In the lab, Zr2Cu (I4/mmm) shows a formation enthalpy of -0.1135 eV/atom (high-temperature calorimetry). At the r2SCAN level, Zr2Cu [I4/mcm] shows a ΔH_f of -0.11 eV per atom.
Measurements on Bi2Al4O9 (Pbam) find a density of 6.12 g/cm³. At the r2SCAN level, mullite-type Bi2Al4O9 shows a density of 6.21 g/cm³, a ΔE vs. competing phases of -28 meV per atom and an atomisation energy per atom of 5.63 eV per atom.
At the r2SCAN+rVV10 level, Tl2AcAuTe3 [R3m, #160] shows a density of 8.21 g/cm³, a ΔE vs. competing phases of 37 meV per atom and an atomisation energy per atom of 3.67 eV per atom.
According to a constant relaxation time in r2SCAN with spin-orbit coupling, TlGaAs2 [Pmc21, #26] (temperature: 300) has a S (undoped, T = 300 K) of -62 μV/K.
According to r2SCAN, ScIr3B [Pm-3m, #221] has a ρ(300 K) for 8 nm × 8 nm wire from r2SCAN of 47.2 μΩ-cm.
According to r2SCAN, Rh4Sn7 [I4mm, #107] has a signed spin polarisation of the current (majority +, minority −) of 0.0 %, a minimum directional plasma frequency of 3.31 eV, a maximum plasma frequency over all directions of 4.60 eV, a ρλ of 18.7 10⁻¹⁶ Ω m², a ρ × λ (best axis) of 13.5 10⁻¹⁶ Ω m² and a ρλ figure of merit along the least favorable axis of 23.2 10⁻¹⁶ Ω m².
According to r2SCAN, LiNbWO6 [R3, #146] has a high-frequency dielectric constant of 5.19, a frequency of the softest optical mode at the Brillouin-zone center of 125 1/cm and a max. Gamma-point phonon frequency (incl. LO/TO splitting) of 977 1/cm.
At the r2SCAN level, Li6MgBr6Cl2 [Fm-3m, #225] shows a high-frequency dielectric constant of 3.09, a frequency of the softest optical mode at the Brillouin-zone center of -60 1/cm and a max. Gamma-point phonon frequency (incl. LO/TO splitting) of 364 1/cm.
At the HSE06 level, Na2PtO2 [Immm, #71] shows a computed band gap of 3.08 eV.
At the r2SCAN level, CsCu2Cl3 [Cmcm] shows a high-frequency dielectric constant of 3.14, a frequency of the lowest-lying optical mode of -47 1/cm and a max. Gamma-point phonon frequency (incl. LO/TO splitting) of 288 1/cm.
According to a fit to the RPA's screening (on r2SCAN's bands), tetragonal Na2ZnSnS4 has a screening parameter μ of 1.16 Å⁻¹.
According to r2SCAN, Sc2CP [P63/mmc, #194] has a density of 3.53 g/cm³, a ΔE vs. competing phases of 186 meV per atom, an atomisation energy per atom of 5.73 eV per atom and an electronic DOS g(E_F) of 0.27 per eV per atom.